Simulation summary

Measurements on Se (phase not stated) find a density of 4.79 g/cm³ (one of several solid forms). At the PBE+D3(BJ) level, Se (#55) shows a D_calc of 5.946 g/cm³, an average nearest-neighbor distance ⟨dNN⟩ of 2.607 Å, a cell parameter a of 4.017 Å, a b lattice parameter of 7.866 Å, a unit cell dimension c of 2.792 Å and a shortest interatomic distance involving Se of 2.607 Å.
At the GGA-PBE level, cubic spinel Ge3N4 shows a calculated minimum direct band gap of 1.917 eV.
According to SevenNet-0+D3(BJ) (machine-learned potential), AlYO3 (#74) has a min. optical phonon freq. at Γ (imag. as negative) of 110.4 cm-1.
According to LDA, Sb2P2Se3Te3 (#6) has a ΔHf of 0.02 eV per atom.
At the GGA-PBE level, Ge2ZrTiO8 (P-42m) (on the lattice of Hf2ZrTiO8) (remark: doubtful: the gap is so narrow that the bands may be crossed or inverted) shows a calculated band gap Eg of 0.08 eV.
At the vdW-DF-cx level, KLaHfRuO6 (F-43m) (remark: doubtful: it includes the strain energy of another functional's geometry) shows a ΔHf of -2.69 eV per atom.
According to r²SCAN, γ-Ni3Mo has a ΔHf of -0.06 eV per atom.
According to PET-OMat-S (machine-learned potential), HgZn3SeTe3 (#160) has a ΔHf of -0.40 eV per atom.
According to WC, Ni2Ge (#62) (-2% biaxial strain in the (100) plane) has a V/N of 11.5 Å^3/atom.
At the GGA-PBE level, ZnSiN2 (#187) shows a bulk modulus B0 of 180 GPa.
When MgGeO3 (R-3) is measured, the volume is 9.67 Å³/atom (diffraction). At the PET-OMat-S (machine-learned potential) level, MgGeO3 ilmenite shows a V/N of 10.1 Å^3/atom.
According to r2SCAN0, Ge5HfN8 (Pm) has a calculated band gap Eg of 3.90 eV.
At the rVV10 level, HfMgAs2 (#122) shows a calculated minimum direct band gap of 1.612 eV.
According to PET-MAD-S 1.6 (machine-learned potential), AlSc2GaB2N6 (#8) (+2% uniaxial strain along [100], other dimensions held) has a strain energy per atom of 3.301 meV/atom and a uniaxial normal stress (compression negative) of 5.028 GPa.
According to LDA, Hf2MgO5 (#63) (at 7.5 GPa) has a CBM effective mass of 1.49 m_e.
Experiment gives unstrained HfO2 (P21/c) a volume of 11.53 Å³/atom (diffraction). According to GGA-PBE, HfO2 (Pca21) (-1% biaxial strain in the (001) plane) has a V/N of 11.1 Å^3/atom.